First-principles data

| Compound | Symmetry | Case | Theory | Remark | Result | measured |
|---|---|---|---|---|---|---|
| PbHg2ZnTe4 | Pmm2 | - | r²SCAN+rVV10+SOC | doubtful: the gap is so narrow that the bands may be inverted | hole conductivity effective mass (directional harmonic mean) 0.621 mₑ | - |
| Al5PAsSb3 | R3m | - | r²SCAN+D4 | - | hole conductivity effective mass (directional harmonic mean) 0.244 mₑ | - |
| MgSc₂ZrN₄ | I4̄2m, tetragonal | - | r2SCAN meta-GGA | - | hole conductivity effective mass (directional harmonic mean) 1.849 mₑ | - |
| NaBaAlH6 | F-43m | - | LDA (VWN) | - | hole conductivity effective mass (directional harmonic mean) 0.684 mₑ | - |
| Ba2TlSbO6 | I4/m | - | DFT-LDA | - | hole conductivity effective mass (directional harmonic mean) 1.354 mₑ | - |
| Be3Zn3SeTe5 | P3m1 | - | r2SCAN meta-GGA | - | hole conductivity effective mass (directional harmonic mean) 0.364 mₑ | - |
| AgTlGeCl6 | P312 | - | r²SCAN+SOC | - | hole conductivity effective mass (directional harmonic mean) 1.710 mₑ | - |
| Sr₂LuPO₆ | Fm3̄m, cubic | - | MS0 | - | hole conductivity effective mass (directional harmonic mean) 1.565 mₑ | - |
| GaAlS₂Se | Cm, monoclinic | - | mTASK | - | hole conductivity effective mass (directional harmonic mean) 1.091 mₑ | - |
| TlMgAlCl₆ | P312, trigonal | - | HSE06 hybrid DFT | doubtful | hole conductivity effective mass (directional harmonic mean) 0.733 mₑ | - |
| Be₂SnGeP₄ | I4̄, tetragonal | - | SOGGA11 | - | hole conductivity effective mass (directional harmonic mean) 0.236 mₑ | - |
| RbKCsTiOF5 | Imm2 | - | r2SCAN meta-GGA | doubtful | hole conductivity effective mass (directional harmonic mean) 4.330 mₑ | - |
| Li₆BiSb | Pmmn, orthorhombic | 2 + 2 superlattice | r2SCAN meta-GGA | - | hole conductivity effective mass (directional harmonic mean) 0.278 mₑ | - |
| Ca₂HFCl₂ | P4̄m2, tetragonal | - | TPSS | - | hole conductivity effective mass (directional harmonic mean) 1.340 mₑ | - |
| CuCdGaS₃ | Cm, monoclinic | - | SOGGA | doubtful | hole conductivity effective mass (directional harmonic mean) 0.227 mₑ | - |
| Sr₃GeN₃ | R3̄, rhombohedral | - | optB88-vdW | - | hole conductivity effective mass (directional harmonic mean) 1.025 mₑ | - |
| AgBiW₂O₈ | I4̄, tetragonal | - | DFT (PBEsol) | doubtful: two programs disagree under PBEsol | hole conductivity effective mass (directional harmonic mean) 8.462 mₑ | - |
| Cd₂MgHg₂ZnS₆ | Cm, monoclinic | - | DFT (PBEsol) | - | hole conductivity effective mass (directional harmonic mean) 0.317 mₑ; modulus of rigidity (Hill average) 18.46 GPa; polycrystalline Young's modulus (Hill) 50.38 GPa; highest Gamma-point phonon wavenumber of the calculated cell 351.6 1/cm; alloy formation enthalpy from the Cm parent compounds Cd₂Hg₃ZnS₆ and Cd₂Mg₃ZnS₆ 0.642 meV/atom; Poisson's ratio from the Hill-averaged bulk and shear moduli 0.364 | - |
| CdGa₂S₄ | P4̄2m, tetragonal | - | HSE06 hybrid DFT | doubtful | hole conductivity effective mass (directional harmonic mean) 0.852 mₑ | CdGa2S4 (I-4): hole mass = 0.59 m_e (single crystal, 10 K, analysis of measured exciton spectra) |
| Ta₂AsPO₁₀ | P4̄m2, tetragonal | - | DFT (PBEsol) | doubtful | hole conductivity effective mass (directional harmonic mean) 1.977 mₑ | - |
| Mo₃SSe₄Te | Cm, monoclinic | - | GFN1-xTB (tight binding) | doubtful: it relaxed to a cell whose proportions differ from the given one's by over 8% | hole conductivity effective mass (directional harmonic mean) 0.539 mₑ; modulus of rigidity (Hill average) 37.20 GPa; polycrystalline Young's modulus (Hill) 91.46 GPa; Poisson's ratio from the Hill-averaged bulk and shear moduli 0.229 | - |
| K₅H₄Cl | Immm, orthorhombic | - | SOGGA | doubtful | hole conductivity effective mass (directional harmonic mean) 2.149 mₑ | - |
| Cd₂HgZnSTe₃ | Amm2, orthorhombic | - | TASK | - | hole conductivity effective mass (directional harmonic mean) 0.234 mₑ | - |
| ZnCdSi₂As₄ | I4̄, tetragonal | - | DFT (PBEsol) | - | hole conductivity effective mass (directional harmonic mean) 0.152 mₑ; modulus of rigidity (Hill average) 37.52 GPa; polycrystalline Young's modulus (Hill) 95.68 GPa; elastic constant C11 107.1 GPa; elastic constant C12 51.74 GPa | - |
| SrGa2B2O7 | R32 | - | DFT (PBEsol) | doubtful | hole conductivity effective mass (directional harmonic mean) 7.343 mₑ | - |
| KRbAg₂O₄ | Amm2, orthorhombic | - | r2SCAN meta-GGA | doubtful | hole conductivity effective mass (directional harmonic mean) 4.043 mₑ | - |
| Au₂GeSe₃ | Cc, monoclinic | - | DFT (PBEsol) | - | hole conductivity effective mass (directional harmonic mean) 0.640 mₑ; modulus of rigidity (Hill average) 14.53 GPa; polycrystalline Young's modulus (Hill) 37.33 GPa; Poisson's ratio from the Hill-averaged bulk and shear moduli 0.285; longitudinal sound velocity vl (polycrystalline) 2.421 km s⁻¹ | - |
| Ag2H6N2IBr | Pm | - | r2SCAN meta-GGA | doubtful | hole conductivity effective mass (directional harmonic mean) 1.814 mₑ | - |
| YTlSnI₆ | P312, trigonal | - | DFT (PBEsol) | - | hole conductivity effective mass (directional harmonic mean) 2.144 mₑ; modulus of rigidity (Hill average) 4.49 GPa; polycrystalline Young's modulus (Hill) 12.19 GPa; elastic constant C11 24.73 GPa; elastic constant C12 15.76 GPa | - |
| Ba₂CdF₆ | Immm, orthorhombic | - | WC | doubtful | hole conductivity effective mass (directional harmonic mean) 4.427 mₑ | - |
| YTlGeCl₆ | P312, trigonal | - | DFT-LDA | - | hole conductivity effective mass (directional harmonic mean) 1.675 mₑ; modulus of rigidity (Hill average) 5.86 GPa; polycrystalline Young's modulus (Hill) 16.25 GPa; elastic constant C11 42.33 GPa; elastic constant C12 31.29 GPa | - |
| KGdPo₂ | P6₃/mmc, hexagonal | - | DFT (PBEsol) | - | hole conductivity effective mass (directional harmonic mean) 0.264 mₑ; modulus of rigidity (Hill average) 14.34 GPa; polycrystalline Young's modulus (Hill) 36.23 GPa; elastic constant C11 44.25 GPa; elastic constant C12 17.13 GPa; elastic constant C13 16.54 GPa | - |